When trigonal ordered GaTe0.125Se0.875 [P3m1, trigonal] is calculated with PET-OMat-S+D3(BJ) (machine-learned potential), the formation energy is -0.51 eV/atom.

When BaNiSTe [Pmm2] is calculated with PET-OMat-S (machine-learned potential), the volume is 26.2 Å³/atom.

When B2 CoAl [Pm-3m] is calculated with PBEsol, the volume is 11.3 Å³/atom.

When trigonal BeCdHgSe3 [P3m1, trigonal] is calculated with PET-OMat-S (machine-learned potential), the shear modulus (Hill average) is 16.26 GPa, the Young's modulus (Hill average) is 43.92 GPa, the elastic constant C11 is 65.01 GPa, the elastic constant C12 is 34.92 GPa, the elastic constant C13 is 36.10 GPa and the elastic constant C33 is 106.0 GPa.

We ran GFN1-xTB (tight binding) on wurtzite InN [P6_3mc, hexagonal] and found that its shear modulus (Hill average) is 28.53 GPa, its Young's modulus (Hill average) is 76.16 GPa, its elastic constant C11 is 118.7 GPa, its elastic constant C12 is 57.04 GPa, its elastic constant C13 is 52.34 GPa and its elastic constant C33 is 131.1 GPa. Experiment gives InN (P63mc) a C12 of 104 GPa (298 K). Experiment gives InN (P63mc) a C11 of 225 GPa (film, grazing-incidence inelastic x-ray scattering), a C13 of 108 GPa (film, grazing-incidence inelastic x-ray scattering) and a C33 of 265 GPa (film, grazing-incidence inelastic x-ray scattering).

When rhombohedral MnFeO3 [R3c, rhombohedral] is calculated with PBE, the largest spin moment on one atom is 3.849 μB.

When monoclinic CSi7 [Pm, monoclinic] is calculated with PBE, the volume is 17.5 Å³/atom.

We ran PET-MAD-S 1.6 (machine-learned potential) on Al6N5P [P3m1] and found that its elastic constant C44 is 88.76 GPa, its Poisson's ratio (Hill average) is 0.265, its Vickers hardness (empirical estimate) is 13.72 GPa, its longitudinal speed of sound in a polycrystal is 9.558 km/s, its transverse speed of sound in a polycrystal is 5.401 km/s and its elastic Debye temperature is 788.4 K.

When CrCoB2 [Amm2] is calculated with PET-OMat-S (machine-learned potential), the bulk modulus is 282 GPa.

We ran r2SCAN on fcc Ni and found that its elastic Debye temperature is 519.7 K. In the lab, Ni (Fm-3m) shows a Debye temperature of 450 K (fcc).

We ran MACE-MPA-0 (machine-learned potential) on rhombohedral CoPdNi2 [R3m, rhombohedral] and found that its formation energy is 0.09 eV/atom.

We ran rSCAN on Sn2GeSi [Pmm2] (remark: doubtful) and found that its density of states within about 0.2 eV of the Fermi level is 0.045 states/eV per atom.